Computed values

HSE06 predicts that orthorhombic Ba2MnSe4 in Fmmm, no. 69 (under uniaxial strain of -1% in the [100] direction) (remark: not the ground state) has a magnetic moment per atom of 0.00 μB per atom.
r2SCAN predicts that tetragonal WFe2Ni5 in I4/mmm, no. 139 has a magnetic moment per atom of 0.73 μB per atom.
TASK predicts that hexagonal Fe3InSn2 in P6/mmm, no. 191 (remark: not the ground state) has a magnetic moment per atom of 1.16 μB per atom.
WC predicts that hexagonal MnCoGe in P6_3/mmc, no. 194 has a magnetic moment per atom of 0.96 μB per atom. When it is measured, the net moment is 0.927 μB/atom.
PBEsol+SOC predicts that trigonal TiVSn2S8 in P-3m1, no. 164 ((0001) in-plane biaxial strain of -2.4%) has a magnetic moment per atom of 0.08 μB per atom.
r2SCAN gives orthorhombic TiAlO3 in Pnma, no. 62 (under uniaxial strain of -3% in the [010] direction) a magnetic moment per atom of 0.20 μB per atom.
r²SCAN+rVV10 gives monoclinic Ni2Cu3Ag3Al2 in Pm, no. 6 a magnetic moment per atom of 0.09 μB per atom.
HSE06 gives VPt2S6 in R-3 (spins alternating (10-11) planes) a magnetic moment per atom of 0.00 μB per atom.
r²SCAN+rVV10 predicts that MnCo4MgAl2 in Pmmm (remark: doubtful) has a magnetic moment per atom of 0.51 μB per atom.
r²SCAN+rVV10 gives PtNi7 in P-6m2 a magnetic moment per atom of 0.70 μB per atom.
r2SCAN predicts that cubic CrCu3Te4 in P-43m, no. 215 has a magnetic moment per atom of 0.14 μB per atom.
LDA gives cubic Sr2FeMoSe6 in Fm-3m, no. 225 a magnetic moment per atom of 0.40 μB per atom.
HSE06 predicts that tetragonal Co2PdFe4 in I4mm, no. 107 ((110) in-plane biaxial strain of -1.6%) has a magnetic moment per atom of 2.27 μB per atom.
AM05 predicts that cubic Cr2AgS4 in Fd-3m, no. 227 (up-up-down-down magnetic structure) has a magnetic moment per atom of 0.00 μB per atom.
vdW-DF-cx gives cubic TiFe4Ir in F-43m, no. 216 (under uniaxial strain of +1.2% in the [001] direction) a magnetic moment per atom of 1.12 μB per atom.
MS-PBEl predicts that VWS3Se in P3m1 (at 4 GPa) has a magnetic moment per atom of 0.15 μB per atom.
r2SCAN predicts that cubic CoPt3 in Pm-3m, no. 221 (uniaxial strain ∥ [110]: +1.5%, transverse dimensions constant) has a magnetic moment per atom of 0.85 μB per atom. In experiments on unstrained Co0.25Pt0.75 (Pm-3m), the saturation moment per atom is 0.7 μB.
HSE12 gives tetragonal PuNTe in P4/nmm, no. 129 a magnetic moment per atom of 1.18 μB per atom.
r2SCAN gives Na2MoF6 in P-31m a magnetic moment per atom of 0.22 μB per atom.
r²SCAN+D3(BJ)-ATM gives ScVO3 in Pnma a magnetic moment per atom of 0.40 μB per atom.
HSE06 gives tetragonal CsK2MnSe4 in I-42m, no. 121 (ferromagnetic alignment) a magnetic moment per atom of 0.25 μB per atom.
r2SCAN predicts that cubic PuRu in Pm-3m, no. 221 (under uniaxial strain of +1.6% in the [110] direction) (remark: doubtful) has a magnetic moment per atom of 2.13 μB per atom.
PBEsol gives cubic Ba2IrScO6 in Fm-3m, no. 225 a magnetic moment per atom of 0.17 μB per atom.
r2SCAN predicts that trigonal CsScMnI6 in P312, no. 149 ((0001) in-plane biaxial strain of +1.5%) has a magnetic moment per atom of 0.56 μB per atom.
PBEsol gives monoclinic ScFeMo4 in C2/m, no. 12 a magnetic moment per atom of 0.26 μB per atom.
r2SCAN gives Mn5ZnGa4 in P4/mmm (+2.4% biaxial strain in the (001) plane, other dimensions held) a magnetic moment per atom of 1.46 μB per atom.
PBEsol gives Co8BC3 in C2/m (spins alternating (001) planes) (remark: doubtful) a magnetic moment per atom of 0.06 μB per atom.
PBEsol predicts that hexagonal iron germanide (under uniaxial strain of -1.5% in the [0001] direction) has a magnetic moment per atom of 0.62 μB per atom. When unstrained FeGe (cubic B20, P213) is measured, the saturation moment per atom is 0.5 μB.
WC gives cubic TiCoPtAl in F-43m, no. 216 a magnetic moment per atom of 0.36 μB per atom.
PBEsol+U gives tetragonal ScCr2Ge2 in I4/mmm, no. 139 a magnetic moment per atom of 0.00 μB per atom.
PBEsol gives Co2FeAl in Fm-3m a magnetic moment per atom of 1.24 μB per atom. As measured, it has a saturation moment per atom of 1.317 μB.
LDA predicts that orthorhombic Ti3CrCN in Amm2, no. 38 (magnetic ordering: 120° spiral) has a magnetic moment per atom of 0.00 μB per atom.